Cs₂Si₂S₅ (space group No. 15) / r²SCAN+rVV10 / volume per atom: 30 Å³ per atom
Rb₄Y₃NpS₈ (space group No. 166) / r²SCAN+rVV10 / volume per atom: 27 Å³ per atom
Ti₃Ni₄Ge₂Si₂ (space group No. 71) / DFT (r2SCAN) / volume per atom: 13 Å³ per atom
RbMnPaO₅ (space group No. 9) / r²SCAN+U / volume per atom: 17 Å³ per atom
Li₂Fe₄O₃F₈ (space group No. 2) / r²SCAN+U / volume per atom: 12 Å³ per atom
LiB₅O₇(OH)₂ (space group No. 14) / DFT (r2SCAN) / volume per atom: 10 Å³ per atom [measured: volume = 10.04 Å³/atom (diffraction)]
Y₄CuGa (space group No. 15) / DFT (r2SCAN) / volume per atom: 27 Å³ per atom
C₉H₆BrClS (space group No. 14) / r²SCAN+rVV10 / volume per atom: 12 Å³ per atom
AgCuI₂ (space group No. 31) / r²SCAN+rVV10 / volume per atom: 30 Å³ per atom
ErMoC₂ (space group No. 62) / DFT (r2SCAN) / volume per atom: 13 Å³ per atom
Ba₂AlSnTe₅ (space group No. 36) / r²SCAN+rVV10 / volume per atom: 35 Å³ per atom
Pa₄TcTe₂Se (space group No. 10) / r²SCAN+rVV10 / volume per atom: 26 Å³ per atom
Li₂CuTaSe₄ (space group No. 111) / r²SCAN+rVV10 / volume per atom: 27 Å³ per atom
Sr2Fe2Si2C (space group C2/m) / DFT (r2SCAN) / volume per atom: 19 Å³ per atom
Na₂FeO₄ (space group No. 63) / r²SCAN+U / volume per atom: 13 Å³ per atom
Y₆Cu₂Ga (space group No. 71) / DFT (r2SCAN) / volume per atom: 26 Å³ per atom